Cu₂GaMnTe₄ (I4̄), -0.8% biaxial strain in the (001) plane by DFT-PBEsol -> volume 26.3 Å³ per atom
ordered GaSe$_{0.5}$S$_{0.5}$ (#187), -0.8% uniaxial strain along [11-20] by PBE+D3(BJ) -> lattice constant c 15.68 Å, density 4.516 g/cm³, mean distance to the nearest neighbour 2.413 Å, shortest distance from Ga to its first shell of neighbours 2.375 Å, longest distance from Ga to its first shell of neighbours 2.459 Å, mean transverse strain 0.193 %
Ni$_{6}$InBi (#25) by rSCAN -> calculated band gap 0.00 eV
Co$_{3}$Ir (#25) by DFT-PBE -> energy of formation 0.01 eV per atom
AgScSe$_{2}$ (#141) by DFT-PBEsol (remark: doubtful: it includes the strain energy of another functional's geometry) -> energy relative to the P4/mmm structure -55.64 meV/atom
GdAgS$_{2}$ (#160), -3.6% biaxial strain in the (0001) plane by DFT-PBE (remark: doubtful: the gap is so narrow that the bands may be crossed or inverted) -> calculated band gap 0.03 eV
WMoTe4 (P-3m1) by rev-vdW-DF2 -> lattice constant a 3.535 Å, lattice constant c 28.18 Å, density 8.606 g/cm³, mean distance to the nearest neighbour 2.734 Å, shortest distance from Te to its first shell of neighbours 2.731 Å, longest distance from Te to its first shell of neighbours 2.737 Å
Y$_{6}$PtNi$_{12}$Au$_{4}$ (#229) by DFT-PBE -> volume 16.6 Å³ per atom
HfCoNi$_{2}$Si$_{4}$ (#6), +1.6% uniaxial strain along [100], other dimensions held by DFT-PBE -> density of states within about 0.2 eV of the Fermi level 0.529 states/eV per atom, energy relative to the unstrained cell 2.524 meV/atom, uniaxial stress, positive in tension 3.745 GPa
ScInGa$_{2}$O$_{6}$ (#164), +2% biaxial strain in the (0001) plane by PET-MAD-S 1.6 (machine-learned potential) -> energy relative to the unstrained cell 8.300 meV/atom, mean in-plane stress, positive in tension 5.693 GPa
In$_{2}$AlAs$_{3}$ (#119), on the lattice of In2AlP3 by PET-MAD-S 1.6 (machine-learned potential) -> shear modulus (Hill average) 28.27 GPa, Young's modulus (Hill average) 76.99 GPa, elastic constant C11 137.6 GPa, elastic constant C12 59.45 GPa, elastic constant C13 81.54 GPa, elastic constant C33 115.6 GPa
B2 ZrRu (#221) by DFT-r2SCAN -> density of states within about 0.2 eV of the Fermi level 0.256 states/eV per atom, mean Fermi velocity 7.460 10⁵ m/s, shear modulus (Hill average) 88.83 GPa, Young's modulus (Hill average) 231.1 GPa, elastic constant C11 363.4 GPa, elastic constant C12 108.5 GPa
ordered In$_{0.5}$Al$_{0.5}$N (#26) by DFT-PBEsol -> calculated band gap 1.34 eV [measured: In0.5Al0.5N (alloy, wurtzite, P63mc): optical gap = 2.56 eV (film, sputtered on sapphire, degenerate n-type 10^20-10^21 cm-3, Burstein-Moss shifted)]
NbTi$_{3}$Si$_{2}$Ge$_{2}$ (#6), +3% biaxial strain in the (001) plane, other dimensions held by r²SCAN+D3(BJ) (remark: doubtful: it includes the strain energy of another functional's geometry) -> energy relative to the unstrained cell 46.75 meV/atom
wurtzite SiGe (P63mc) by PET-OMat-S (machine-learned potential) -> volume 21.9 Å³ per atom
wurtzite AlSb by MACE-MPA-0 (machine-learned potential) -> bulk modulus 52 GPa [measured: AlSb (zincblende, F-43m): bulk modulus = 58.2 GPa]
InAlO$_{3}$ (#221), at 4 GPa by DFT (LDA) -> density of states within about 0.2 eV of the Fermi level 0.244 states/eV per atom
CoAuCuIn (F-43m), -3.6% biaxial strain in the (110) plane by DFT-r2SCAN -> density of states within about 0.2 eV of the Fermi level 0.466 states/eV per atom, mean Fermi velocity 6.507 10⁵ m/s, spin polarisation near the Fermi level -42.99 %, largest spin moment on one atom 1.576 μB
WFeCo$_{2}$P$_{2}$ (#26), -4.5% biaxial strain in the (001) plane by DFT-PBE -> longest distance from Co to its first shell of neighbours 2.308 Å, strain normal to the (001) plane 5.521 %
ordered Cu$_{2}$Cd$_{0.5}$Mg$_{0.5}$SnS$_{4}$ (#111) by DFT-PBEsol -> volume 20.5 Å³ per atom
Sb$_{2}$TlP$_{3}$ (#187) by DFT-PBEsol -> density of states within about 0.2 eV of the Fermi level 0.569 states/eV per atom
ordered BaZr$_{0.5}$Ti$_{0.5}$O$_{3}$ (#225) by WC (remark: doubtful: it includes the strain energy of another functional's geometry) -> energy of formation -3.29 eV per atom
MnCoPd$_{3}$Pt$_{3}$ (#25) by PW91 -> net moment 0.96 μB per atom
KAlF$_{4}$ (#119) by DFT (LDA) (remark: without LO-TO splitting) -> top optical phonon 772 cm⁻¹
MoHfS$_{4}$ (#65) by DFT-PBEsol -> energy of formation -0.92 eV per atom
Cd$_{3}$SeTe$_{2}$ (#44) by DFT-PBE -> calculated smallest direct gap 0.611 eV
GaAl3N4 (P-43m) by DFT-PBEsol -> energy of formation -1.28 eV per atom
BiSb$_{3}$Se$_{3}$Te$_{3}$ (#160), +1.6% biaxial strain in the (001) plane by PBE+D3(BJ) -> volume 29.6 Å³ per atom
3R-AgInO$_{2}$ by MACE-MPA-0 (machine-learned potential) (remark: without LO-TO splitting) -> top optical phonon 522 cm⁻¹ [measured: highest zone-centre phonon = 614 cm⁻¹ (3-layer polytype, powder, Raman)]
HfGeO$_{4}$ (#115), on the lattice of HfTiO4 by SevenNet-l3i5 (machine-learned potential) (remark: without LO-TO splitting) -> top optical phonon 711 cm⁻¹
GeHf$_{5}$N$_{8}$ (#6) by DFT (LDA) -> density 8.614 g/cm³, mean distance to the nearest neighbour 1.984 Å, lattice constant a 7.938 Å, lattice constant b 3.457 Å, lattice constant c 8.447 Å, β of the conventional cell 116.4 °
3C-SiC, +0.5% biaxial strain in the (001) plane by GFN1-xTB (tight binding) -> volume 11.3 Å³ per atom [measured: unstrained SiC (F-43m): volume = 10.35 Å³/atom (diffraction)]